First-principles data

compound  symmetry  system  method  remark  result  experiment
C16H12Mn3N2O16  P-1  -  r2SCAN + spin-orbit coupling  -  magnetic anisotropy constant 0.0075 MJ/m³; magnetic anisotropy energy 0.0074 meV per magnetic atom  -
CaBi2O4 (calcium bismuth oxide)  C2/m  Gd substitutional on Ca (Gd_Ca)  r2SCAN with HSE06 band edges  further charges may be stable; 4f levels left out  transition level above valence band (+1/0) 2.90 eV; transition level below conduction band (+1/0) 0.02 eV  -
α-quartz GeO2  P3121  P on Ge's site next to Y on Ge's site  PBE0  the host may rearrange around P_Ge–Y_Ge(+2)  transition level above valence band (+2/+1) 0.98 eV  -
Pd2AuIn  Pmma  -  r²SCAN  -  field gradient Vzz (Au) -4.72 ×10²¹ V/m²; field gradient's asymmetry (Au) 0.94; quadrupole coupling size (Au) 62.4 MHz; highest NQR line (Au) 35.5 MHz  -
intermetallic NiIr2Ga3  P4/mmm  Mössbauer signal from 193Ir nuclei  r²SCAN  -  quadrupole splitting (Ir) 0.88 mm/s; field gradient Vzz (Ir) 5.73 ×10²¹ V/m²; field gradient's asymmetry (Ir) 0.00  -
intermetallic SrNiIr2Ga4  R-3m  -  r²SCAN  -  field gradient Vzz (Ir) 1.84 ×10²¹ V/m²; field gradient's asymmetry (Ir) 0.00; quadrupole coupling size (Ir) 36.4 MHz; highest NQR line (Ir) 18.2 MHz  -
Li2Mn2Br7 (lithium manganese bromide)  C2/m  -  r2SCAN+U+rVV10 shifted to the HSE06 gap  -  direct absorption at 589 nm 12 per μm  -
intermetallic V2Rh9Pt  P4/mmm  -  r²SCAN  -  field gradient Vzz (Pt) 1.89 ×10²¹ V/m²; field gradient's asymmetry (Pt) 0.00  -
FeMo2O8(O2)  P-1  -  r2SCAN+rVV10  -  volume 13.4 Å³ per atom  volume 14.58 Å³/atom (diffraction)
manganese sulfate  F-43m  -  r2SCAN + spin-orbit coupling  -  magnetic anisotropy constant -0.038 MJ/m³  -
Ni2VGe  P4/mmm  -  r²SCAN  -  spin wave stiffness 560 meV Å²; exchange stiffness 11 pJ/m  -
Ca3Ga2Ge3O12 garnet  -  temperature: 300 K  r²SCAN  -  median free path (heat carriers) 69 nm; median speed (heat carriers) 3.9 km/s; median lifetime (heat carriers) 18 ps  -